1. pyrochlore Sn₂Ta₂O₇: rev-vdW-DF2 calculated band-gap energy 1.52 eV
2. tetragonal BaMoO₄: BEEF-vdW enthalpy of formation -2.64 eV/atom [measured: formation enthalpy -1507.5 kJ/mol (298 K)]
3. green phase BaDy₂CuO₅: HSEsol (remark: 4f moments left out) spin contribution to the Cu magnetic moment 0.70 μ_B
4. MnP-type CoP: HSE06 hybrid DFT lattice constant a 5.028 Å, length of lattice vector b 3.210 Å, lattice parameter c 5.499 Å [measured: a = 5.08, b = 3.28, c = 5.59 Å (powder X-ray diffraction, on the paper's own axes)]
5. tetragonal ThOS in P4/nmm: B3LYP calculated band-gap energy 2.66 eV [measured: band gap 2.22 eV (single crystal, single-crystal optical absorption)]
6. chalcopyrite CdSnAs₂: optB86b-vdW enthalpy of formation -0.09 eV/atom [measured: formation enthalpy -0.157 eV/atom]
7. hexagonal P₄O₁₀ in R3c: r2SCAN+D4 calculated Eg^dir 6.57 eV
8. perovskite YFeO₃: DFT-LDA (remark: without LO-TO splitting) top zone-centre optical mode 632 cm^-1
9. wolframite-type ZnWO₄: r2SCAN, harmonic highest Γ-point phonon frequency including LO-TO splitting 901 cm^-1
10. xenotime YPO₄ in I4₁/amd: revTPSS enthalpy of formation -3.07 eV/atom
11. Heusler Co2FeGe in Fm-3m: vdW-DF-cx enthalpy of formation -0.18 eV/atom [measured: formation enthalpy -46 kJ/mol (give or take 0.022, at 298 K, by direct synthesis calorimetry)]
12. scheelite-type PbWO₄: HSEsol optical dielectric constant 4.45 [measured: electronic permittivity 4.3 (single crystal, in the basal plane, 293 K, infrared reflectivity oscillator fit)]